Q: What does GLLB-SC give for Ti2N2O (Cmc21) (under biaxial strain of -1.5% in the (010) plane)?
A: The computed minimum vertical band gap is 3.928 eV.

Task: estimate the DFT (PBEsol) result for Mg4NSbBr2 (I-4m2).
Answer: atomic volume 20.8 A^3/atom

Q: What does rev-vdW-DF2 give for hexagonal boron nitride ([11-20], [1-100] shear strain component = +2.25%)?
A: The ΔE vs. the undeformed cell is 4.822 meV/atom and the shear stress is 7.694 GPa.

Task: estimate the PET-OMAD-S (machine-learned potential) result for Ir2B3 (C2/m) ([001] axis strained by +1.5%, remaining dimensions unchanged).
Answer: ΔE vs. the undeformed cell 2.789 meV/atom and stress along the uniaxial loading direction (positive for tension) 5.914 GPa

Q: What does DFT (PBEsol) give for Ni4Pd3 (R-3m) (ferromagnetic)?
A: The atomic volume is 12.4 A^3/atom.

Q: What does DFT (PBE) give for InAuLi2 (F-43m) (external pressure of 5 GPa)?
A: The mean density of states in a window of roughly ±0.2 eV centred on E_F is 0.289 states/eV per atom and the Fermi velocity averaged over the Fermi surface is 10.98 10⁵ m/s.

Q: What does DFT (PBE) give for AuSbTe2 (R-3m)?
A: The formation energy per atom is -0.06 eV/atom.

Q: What does rVV10 give for ZnPbS2 (P-6m2)?
A: The atomic volume is 28.3 A^3/atom.

Q: What does DFT (PBEsol) give for Y2GeSiO7 (C2/m) (-1% axial strain in the [100] direction)?
A: The distance from Ge to its farthest first-shell neighbor is 1.753 Å and the strain averaged over the two transverse directions is 0.445 %.

Task: estimate the r2SCAN meta-GGA result for VTaN2 (P-6m2) ((0001) in-plane biaxial strain of +2%, no out-of-plane cell relaxation).
Answer: mean density of states in a window of roughly ±0.2 eV centred on E_F 0.073 states/eV per atom, ΔE vs. the undeformed cell 19.26 meV/atom and direction-averaged in-plane stress σ_ip (positive for tension) 15.35 GPa

Task: estimate the DFT (PBE) result for WZrAs2O2 (Cm).
Answer: atomic volume 20.2 A^3/atom

Q: What does MACE-MPA-0 (machine-learned potential) give for sellaite (magnesium fluoride) (external pressure of 7.5 GPa)?
A: The atomic volume is 10.6 A^3/atom.
In experiments on MgF2 (P42/mnm) at ambient pressure, the volume is 10.73 Å³/atom (diffraction).

Task: estimate the DFT (PBE) result for zinc telluride ((111) in-plane biaxial strain of +2%, no out-of-plane cell relaxation).
Answer: computed minimum vertical band gap 0.831 eV
Experimentally, unstrained ZnTe (F-43m) has a band gap of 2.28 eV (298 K).

Task: estimate the DFT (PBEsol) result for HInO2 (Pmn21) (under biaxial strain of -3.6% in the (001) plane) (remark: doubtful).
Answer: orientationally averaged effective hole mass (harmonic average) 1.471 m₀

Q: What does DFT (PBEsol) give for dimolybdenum nitride (I41/amd) (+0.75% axial strain in the [100] direction)?
A: The c is 7.979 Å, the volumetric mass density is 9.644 g cm⁻³, the average distance from each atom to its closest neighbor is 2.073 Å, the min. N–1NN distance is 2.068 Å, the distance from N to its farthest first-shell neighbor is 2.121 Å and the strain averaged over the two transverse directions is -0.047 %.
Measurements on unstrained Mo2N (tetragonal, I41/amd) find a = 4.21, c = 8.06 Å. Measurements on unstrained Mo2N (β, tetragonal, I41/amd) find a density of 9.3 g/cm³.

Task: estimate the DFT (PBEsol) result for a freestanding sheet of ReMoSe4 (in-plane ε_xx = ε_yy = -1.5%).
Answer: mean density of states in a window of roughly ±0.2 eV centred on E_F 0.391 states/eV per atom, ΔE vs. the undeformed cell 5.217 meV/atom and average in-plane stress σ_2D (+ tensile, − compressive) -1.917 N/m

Q: What does PET-OMat-S (machine-learned potential) give for antiferrodistortive strontium titanium oxide (under biaxial strain of -0.75% in the (001) plane)?
A: The atomic volume is 12.1 A^3/atom.
Measurements on unstrained SrTiO3 (I4/mcm) find a volume of 11.84 Å³/atom (diffraction).

Q: What does HSE06 hybrid DFT give for a freestanding sheet of ordered Hg0.5Zn0.5Br2?
A: The EA is 4.41 eV.

Task: estimate the TPSS result for ZnHgCd2S4 (P3m1) (under biaxial strain of +1.6% in the (0001) plane).
Answer: orientationally averaged effective hole mass (harmonic average) 0.300 m₀

Task: estimate the DFT (PBE) result for sulvanite-type copper tantalum selenide (P-43m).
Answer: orientationally averaged effective hole mass (harmonic average) 0.657 m₀

Task: estimate the LAK result for CdCaGe (P-62m) (remark: doubtful: it includes the strain energy of another functional's geometry).
Answer: formation energy per atom -0.46 eV/atom

Q: What does PET-OMat-S (machine-learned potential) give for Sr4SSe3 (R-3m) (-1% uniaxial strain along [11-20])?
A: The ΔE vs. the undeformed cell is 0.581 meV/atom and the stress along the uniaxial loading direction (positive for tension) is -0.624 GPa.

Task: estimate the DFT-LDA result for Ni5PdFeMn (P4/mmm).
Answer: computed E_g 0.00 eV

Task: estimate the DFT-LDA result for Hg3STe2 (P3m1) (+0.75% axial strain in the [0001] direction).
Answer: ΔE vs. the undeformed cell 0.316 meV/atom and stress along the uniaxial loading direction (positive for tension) 0.456 GPa